Computed values

Q: What does DFT (r2SCAN) give for Fe3Pd4Al8 in Pm-3m?
A: The cell volume per atom is 14 Å³/atom.

Task: estimate the DFT (r2SCAN) result for CoPdGe in Pnma.
Answer: cell volume per atom 13 Å³/atom

Task: estimate the r2SCAN+rVV10 result for LiAuIn2 in Fm-3m.
Answer: cell volume per atom 19 Å³/atom

Q: What does r2SCAN+rVV10 give for CeNb2Sb4 in P2_1/m?
A: The cell volume per atom is 25 Å³/atom.

Task: estimate the DFT (r2SCAN) result for CaAgCuCl4 in Pm.
Answer: cell volume per atom 25 Å³/atom

Task: estimate the DFT (r2SCAN) result for Ti2W8Mn5 in P4_2/mnm.
Answer: cell volume per atom 15 Å³/atom

Q: What does DFT (r2SCAN) give for ZrMo2Be2C4 in R-3m?
A: The cell volume per atom is 10 Å³/atom.

Task: estimate the DFT (r2SCAN) result for NbFe4Al8 in I4/mmm.
Answer: cell volume per atom 14 Å³/atom

Task: estimate the r2SCAN+U result for CaMnO(SeO3) in C2.
Answer: cell volume per atom 15 Å³/atom

Task: estimate the DFT (r2SCAN) result for MnFe2Ir in P4/mmm.
Answer: cell volume per atom 13 Å³/atom

Task: estimate the DFT (r2SCAN) result for SrSnC in Immm.
Answer: cell volume per atom 25 Å³/atom

Task: estimate the r2SCAN+rVV10 result for YMnTe3 in Pnma.
Answer: cell volume per atom 28 Å³/atom

Q: What does DFT (r2SCAN) give for Cu5Si2 in P2_1/m?
A: The cell volume per atom is 12 Å³/atom.

Task: estimate the DFT (r2SCAN) result for CoAl3O6 in Pc.
Answer: cell volume per atom 8 Å³/atom

Task: estimate the r2SCAN+rVV10 result for Sr2NiSi in R3m.
Answer: cell volume per atom 30 Å³/atom

Q: What does DFT (r2SCAN) give for MgHfO3 in R-3?
A: The cell volume per atom is 11 Å³/atom.

Q: What does DFT (r2SCAN) give for half-Heusler TiNiGe in F-43m?
A: The cell volume per atom is 15 Å³/atom.

Q: What does DFT (r2SCAN) give for Nb3Pd4C3 in P3?
A: The cell volume per atom is 13 Å³/atom.

Task: estimate the DFT (r2SCAN) result for Cu2WO6 in P-1.
Answer: cell volume per atom 12 Å³/atom

Task: estimate the r2SCAN+rVV10 result for Tl3SrBiTe4 in Cm.
Answer: cell volume per atom 37 Å³/atom

Q: What does DFT (r2SCAN) give for BaSn2AsN in P-1?
A: The cell volume per atom is 34 Å³/atom.

Task: estimate the r2SCAN+U result for MgMn2F6 in P4_2/mnm.
Answer: cell volume per atom 12 Å³/atom

Task: estimate the DFT (r2SCAN) result for Li2Nb3O3 in R-3m.
Answer: cell volume per atom 12 Å³/atom

Q: What does r2SCAN+rVV10 give for In4C10F7 in P1 (no spin)?
A: The cell volume per atom is 13 Å³/atom.

Task: estimate the r2SCANh result for Sr9Ga20O34Cl10 in P-3.
Answer: cell volume per atom 15 Å³/atom

Task: estimate the optB86b-vdW result for Li2Hg2Te3 in R-3m.
Answer: cell volume per atom 31 Å³/atom

Task: estimate the r2SCAN+U result for Fe2MoO6 in P-1.
Answer: cell volume per atom 13 Å³/atom

Q: What does r2SCAN+rVV10 give for TiIr2O7 in P2_1/c?
A: The cell volume per atom is 10 Å³/atom.

Task: estimate the DFT (r2SCAN) result for cubic HfO2.
Answer: cell volume per atom 11 Å³/atom
In experiments on it, the volume is 11.15 Å³/atom (diffraction).

Task: estimate the HSEsol result for Ca21Bi8Br18 in Fm-3m.
Answer: cell volume per atom 34 Å³/atom

Q: What does r2SCAN+U give for Co2MnO3 in Imm2?
A: The cell volume per atom is 12 Å³/atom.

Task: estimate the DFT (r2SCAN) result for In2MoO3 in P-1.
Answer: cell volume per atom 16 Å³/atom